- Y₃Ge₂ [P4/mbm, No. 127]: optB86b-vdW states at Fermi level 0.89 per eV per atom
- Ba₄In₂O₇ [P2₁/c, No. 14], (100) surface: r2SCAN ionization energy 4.90 eV
- GaAs [I4/mmm, No. 139]: r2SCAN bulk modulus 59 GPa; vs lab value: GaAs (F-43m): bulk modulus = 75.2 GPa (300 K)
- Cu₂CdSiTe₂Se₂ [C2, No. 5]: HSE06 calculated least direct gap 1.36 eV
- Zr₂Cd₃ [I4/mmm, No. 139]: r2SCAN density 8.07 g/cm³, energy above competing phases 2 meV/atom, cohesive energy 3.06 eV/atom, states at Fermi level 0.53 per eV per atom
- CuTaO₃ [C2/m, No. 12], temperature: 300, bands: hse06, carriers: electrons, doping: 19: strained cells' levels (r²SCAN, without spin-orbit coupling) electrons' deformation potential 2.0 eV
- cubic BAs [F-43m, No. 216]: Meep, on r²SCAN+U+rVV10 with the gap of HSE06 wire-grid extinction ratio at 193 nm 31.9 dB, wire-grid transmittance at 193 nm 41 %
- Lu2MnSe4 [Fd-3m]: r2SCAN shear modulus 23 GPa, Young's modulus 61 GPa
- beta-ZnB₄O₇: r2SCAN bulk modulus 237 GPa
- K₄OsO₆ [R-3c, No. 167]: HSE06 calculated band gap 2.78 eV
- Hf₄Zr₃N₈ [C2/m, No. 12]: r2SCAN phonon-limited resistivity at 300 K along the best direction in r2SCAN 18.71 μΩ cm
- LiSc3S4 [C2/m]: r2SCAN energy of formation -2.09 eV/atom
- L12 Fe₃Ga [Pm-3m, No. 221], (110) surface: r2SCAN work function 4.13 eV
- Ga₄SiSb₂Te [I-42m, No. 121], (102) surface: r²SCAN+rVV10 surface energy 0.76 J/m2
- CuAlCl4 [P-42c]: HSE06 calculated least direct gap 4.63 eV; vs lab value: optical gap = 4.3 eV (powder, diffuse reflectance edge)
- Ba₃Ag₂Au₃ [Cmcm, No. 63]: r²SCAN+rVV10 shear modulus 18 GPa, Young's modulus 47 GPa
- L21 MgNi₂Sb: the bands' velocities (r²SCAN, with PBEsol's spin-orbit correction) plasma energy in r2SCAN, with any correction for spin-orbit coupling 5.69 eV
- CrPTe3 [C2/m]: HSE06 calculated least direct gap 0.59 eV
- Mo₂O₃ [R-3c, No. 167], temperature: 300: HSE06 (remark: without scattering by spins, k-mesh untested) lattice thermal conductivity in its best direction at 300 K by the Boltzmann equation in HSE06 16.09 W/(m K), mean lattice thermal conductivity with one isotope of each element at 300 K by the Boltzmann equation in HSE06 8.60 W/(m K), lattice thermal conductivity along a at 300 K by the Boltzmann equation in HSE06 4.58 W/(m K), lattice thermal conductivity along b at 300 K by the Boltzmann equation in HSE06 4.58 W/(m K), lattice thermal conductivity along c at 300 K by the Boltzmann equation in HSE06 16.09 W/(m K)
- SiO₂ [I-42d, No. 122]: r2SCAN net moment 0.00 μB/atom
- NaAgPdSe₂ [Cmc2₁, No. 36]: r2SCAN shear modulus 14 GPa, Young's modulus 38 GPa
- Cu4Mo5O17 [P-1]: r²SCAN+U, of the electrons alone, at long wavelengths birefringence 0.224, refractive index 2.582
- La₂CdIn₅ [P4/mmm, No. 123]: r²SCAN+rVV10 net moment 0.00 μB/atom
- Sr₆CdZr(BO₃)₆ [R-3, No. 148]: a fit to the RPA's screening (on r²SCAN's bands) inverse range of the screening 1.43 Å⁻¹